Calculated properties

* NaLiS [P4/nmm, No. 129]: HSE06 hybrid DFT calculated least direct gap 4.28 eV
* chalcopyrite LiInTe2 [I-42d, No. 122]: HSE06 hybrid DFT calculated least direct gap 2.31 eV [lab value: band gap = 1.5 eV (tetragonal, direct)]
* HgIBr [Cc, No. 9]: HSE06 hybrid DFT calculated least direct gap 2.27 eV [lab value: HgIBr (alloy, Cmc21): band gap = 2.7 eV (approximate absorption edge from UV-vis diffuse reflectance)]
* BeSnO3 [R-3c, No. 167]: HSE06 hybrid DFT calculated least direct gap 4.53 eV, density 5.82 g/cm³, energy above competing phases 95 meV/atom